Calculated properties

Calculations on Y2ZrO3 (space group I4/mmm) (on the lattice of Y2ZrN3) with DFT-r2SCAN (remark: doubtful) yield an electronic density of states near the Fermi level (within about 0.2 eV) of 0.303 states/eV per atom.

Calculations on TaW2Mo5 (space group I4/mmm) with PET-OMat-S (machine-learned potential) yield a heat of formation of -0.1 eV per atom.

Calculations on Cs2CaCd2S4 (space group C2/m) with GW (G₀W₀@r²SCAN) yield a calculated electronic band gap of 3.5 eV.

Calculations on CaO3 (space group Aea2) (+1.5% biaxial strain in the (001) plane) with SevenNet-0 (machine-learned potential) yield a ΔE vs. the undeformed cell of 1.663 meV per atom and an average in-plane stress (σ_xx + σ_yy)/2 (tensile > 0) of 1.360 GPa.

Calculations on Ga7As4Sb3 (space group R3m) with HISS yield a calculated smallest direct gap of 0.566 eV and a hole eff. mass (directional harmonic avg.) of 0.133 mₑ.

Calculations on CaCdO2 (space group P3_121) with r²SCAN+rVV10 yield a V/N of 16 Å³/atom.

Calculations on MgZn5S4Se2 (space group P3m1) (on the lattice of CdZn5S4Se2) with DFT-HSE06 yield a calculated electronic band gap of 2.7 eV.

With MS-PBEl, we obtain for Hf4ZnC2S (space group P-6m2) (on the lattice of Hf4ZnN2S) an electronic density of states near the Fermi level (within about 0.2 eV) of 0.504 states/eV per atom.

With r²SCAN+rVV10, we obtain for Ta4NiAl (space group I422) a heat of formation of -0.2 eV per atom.

Calculations on NbRhPtPd (space group I-4m2) (on the lattice of NbRhPtCu) with DFT-r2SCAN yield an electronic density of states near the Fermi level (within about 0.2 eV) of 0.599 states/eV per atom, a mean magnitude of the group velocity on the Fermi surface of 3.995 10⁵ m/s, an orientationally averaged unscreened plasma frequency of 4.716 eV, an intraband plasma frequency ω_p (E ∥ ab) of 4.482 eV, a c-axis Drude plasma frequency of 5.152 eV and an orientation-averaged ρλ product of 11.26 10⁻¹⁶ Ω m².

Calculations on Ag3AuSe2 (space group R32) (+1% uniaxial strain along [11-20]) with r²SCAN+SOC yield a V/N of 22 Å³/atom. When unstrained Ag3AuSe2 (I4132) is measured, the volume is 20.52 Å³/atom (diffraction).

Calculations on BaSrSe2O8 (space group P-3m1) with HSE06+BSE yield a lowest direct exciton binding energy of 2.013 eV and an index of refraction n at a wavelength of 589 nm accounting for electron-hole attraction of 1.698.

Calculations on pyrite-type RuO2 with DFT-HSE06 (remark: without LO-TO splitting) yield a top zone-centre optical mode of 633 1/cm. As measured, RuO2 (rutile, P42/mnm) has a highest zone-centre phonon of 716 cm⁻¹ (single crystal, B2g, highest of Raman-active modes only, Raman scattering).

With DFT-PBEsol, we obtain for AuCu (space group P2_13) a V/N of 15 Å³/atom. As measured, AuCu (P4/mmm) has a volume of 14.39 Å³/atom (diffraction).

Calculations on Zr2Ag3Ge (space group Pmm2) with DFT-HSE06 yield a calculated electronic band gap of 0.0 eV.

With MACE-MPA-0 (machine-learned potential), we obtain for Ni3Pd (space group I4/mmm) a G_Hill of 82.99 GPa, an aggregate Young's modulus Y (VRH) of 217.8 GPa, a single-crystal elastic constant C11 of 262.1 GPa, a single-crystal elastic constant C12 of 162.3 GPa, a single-crystal elastic constant C13 of 158.6 GPa and a single-crystal elastic constant C33 of 259.7 GPa.